Hf3ZrCN3 (space group #25), (001)-plane biaxial strain: -3%
functional: GGA-PBEsol
cell length a: 3.113 Å
lattice parameter b: 4.390 Å
c-axis lattice parameter: 6.562 Å
theoretical density: 12.60 g/cm3
mean nearest-neighbor separation: 2.196 Å
distance from zirconium to the closest atom in its first coordination shell: 2.196 Å

Ba2LaNbO6 (space group Fm-3m)
functional: GGA-PBEsol
ΔH_f: -3.06 eV per atom

SrPbTi2O6 (space group P4/mmm), P4/mmm order with 67% unlike pairs
functional: PET-MAD-S 1.6+D3(BJ) (machine-learned potential)
remark: doubtful: the cell's symmetry or starting geometry may have kept it from a lower structure
configurational energy (I-42m ordering taken as zero): -2.086 meV per atom

ordered Ta0.25Nb0.75C (space group #44)
functional: GGA-PBEsol
density of states within about 0.2 eV of the Fermi energy: 0.811 states/eV per atom

R8 silicon
functional: spline MEAM (force field)
remark: doubtful: this method may have relaxed the cell to another structure than the given one
energy relative to the lonsdaleite phase: 151.9 meV per atom

Al3P2Sb (space group #156)
functional: PET-OMAD-S+D3(BJ) (machine-learned potential)
isotropic shear modulus μ (Hill approximation): 32.81 GPa
Young's modulus (Voigt–Reuss–Hill average): 85.61 GPa
elastic stiffness coefficient c11: 117.5 GPa
elastic stiffness coefficient c12: 54.08 GPa
elastic stiffness coefficient c13: 41.97 GPa
elastic stiffness coefficient c33: 146.5 GPa

BaSb2O6 (space group P-31m)
functional: MACE-MPA-0 (machine-learned potential)
V/N: 16.4 Å^3/atom
experimental value: volume = 15.59 Å³/atom (294 K, diffraction)

Ca2TiNbO6 (space group P4/mmm)
functional: MACE-MPA-0 (machine-learned potential)
V/N: 12.5 Å^3/atom